α-HgI2 [P42/nmc]
functional: PBE+D3(BJ)
remark: doubtful
average electronic part of the relative permittivity: 6.349
long-wavelength refractive index n∞ averaged over polarisation directions: 2.520
measured: refractive index = 2.7 (at 589 nm, higher of two listed values)

ordered Ga0.25Sc0.75N [P-6m2]
functional: GGA-PBE
remark: doubtful
average electronic part of the relative permittivity: 7.702

h-scandium nitride [P6_3/mmc]
functional: GGA-PBE
remark: doubtful
average electronic part of the relative permittivity: 8.083
long-wavelength refractive index n∞ averaged over polarisation directions: 2.843
measured: ScN (Fm-3m): electronic permittivity = 8.3 (film, spectroscopic ellipsometry), refractive index = 2.46

zincblende aluminum antimonide
functional: BLYP
remark: doubtful
average electronic part of the relative permittivity: 12.70
measured: electronic permittivity = 10.24

ordered Sn0.5Ge0.5O2 [I4_1md], -1.5% biaxial strain in the (001) plane
functional: GGA-PBEsol
remark: doubtful
average electronic part of the relative permittivity: 4.572
long-wavelength refractive index n∞ averaged over polarisation directions: 2.138

Na2Be3S4 [P-6m2], -1.2% biaxial strain in the (0001) plane
functional: GGA-PBEsol
average electronic part of the relative permittivity: 3.867
long-wavelength refractive index n∞ averaged over polarisation directions: 1.966
refractive index difference ne − no: -0.342

orthorhombic perovskite barium zirconium sulfide, +3% biaxial strain in the (100) plane
functional: GGA-PBEsol
remark: doubtful
average electronic part of the relative permittivity: 8.157
long-wavelength refractive index n∞ averaged over polarisation directions: 2.856

CsCuS2 [Cmcm]
functional: GGA-PBEsol
remark: doubtful
average electronic part of the relative permittivity: 5.672
long-wavelength refractive index n∞ averaged over polarisation directions: 2.382